{"compound": "T′-La2CuO4", "space_group": "I4/mmm, No. 139", "system": "ε_[100] = +0.5%, uniaxial", "experimental value": "unstrained La2CuO4 (Cmce): volume 13.63 Å³/atom (diffraction)", "method": "PET-OMAD-S (machine-learned potential)", "average volume per atom [Å³ per atom]": 14.2}
{"compound": "KAgIn2Te4", "space_group": "I-4", "method": "DFT (PBE)", "enthalpy of formation [eV per atom]": -0.42}
{"compound": "LuAgNb4O12", "space_group": "P-1, No. 2", "method": "vdW-DF-C09", "remark": "doubtful: it includes the strain energy of another functional's geometry", "enthalpy of formation [eV per atom]": -2.74}
{"compound": "GeSi3C3Sn", "space_group": "P3m1, No. 156", "system": "ε_[1-100] = +0.5%, uniaxial", "method": "DFT (PBEsol)", "remark": "doubtful", "smallest first-neighbour distance of germanium [angstrom]": 2.285}
{"compound": "SrSnHf2O6", "space_group": "P4/mmm, No. 123", "system": "pressurized to 6 GPa", "method": "DFT (PBE)", "average volume per atom [Å³ per atom]": 13.7}
{"compound": "In4Ga2P5As", "space_group": "Pm, No. 6", "method": "PET-OMAD-S (machine-learned potential)", "remark": "without LO-TO splitting", "highest-frequency Γ mode without LO–TO splitting [cm⁻¹]": 348}
{"compound": "SbOBr", "system": "sheet", "method": "r2SCAN meta-GGA", "E_vac − E_VBM [eV]": 6.86}
{"compound": "HfTaO4", "space_group": "R-3m", "method": "LDA (VWN)", "computed E_gap [eV]": 0.00}
{"compound": "ordered Sc0.8In0.2N", "space_group": "R-3m, No. 166", "system": "biaxial ε∥ = -3%, (0001) plane", "method": "DFT (PBE)", "remark": "doubtful", "strain energy [meV per atom]": 32.37}
{"compound": "GaAlBN3", "space_group": "P3m1", "system": "at 9 GPa", "method": "LAK", "harmonic mean of the directional hole effective masses [m0]": 0.611}
{"compound": "C14 Laves phase TiFe2", "method": "DFT (PBEsol)", "magnetic moment per atom [μ_B/atom]": 0.35}
{"compound": "L12 Pt3Fe", "space_group": "Pm-3m", "experimental value": "density 18.41 g/cm³ (isoferroplatinum, calculated from X-ray cell), a = 3.88 Å (L1_2)", "method": "DFT (PBEsol)", "remark": "not the ground state", "density [g/cc]": 18.53, "mean distance to the closest neighbouring atom [angstrom]": 2.728, "lattice parameter a [angstrom]": 3.858, "mean Pt-site bond distance (CN = 12) [angstrom]": 2.728}
{"compound": "ReO3-type WO3", "system": "biaxial ε∥ = -1.6%, (111) plane", "method": "DFT (PBE)", "strain energy [meV per atom]": 6.995, "direction-averaged in-plane stress σip (positive for tension) [GPa]": -4.798}
{"compound": "W2MoSi6", "space_group": "C222, No. 21", "system": "+2.4% (100) biaxial strain, out-of-plane dimension fixed", "method": "PET-OMat-S (machine-learned potential)", "strain energy [meV per atom]": 23.85, "direction-averaged in-plane stress σip (positive for tension) [GPa]": 11.00}
{"compound": "Na2NiTiO4", "space_group": "P2/m", "system": "+1.5% biaxial strain in the (100) plane", "method": "DFT (PBE)", "remark": "doubtful", "CBM effective mass [m0]": 1.88}
{"compound": "ordered Mg0.25Cd0.5Zn0.25O", "space_group": "P3m1, No. 156", "method": "r2SCAN meta-GGA", "computed E_gap [eV]": 0.78}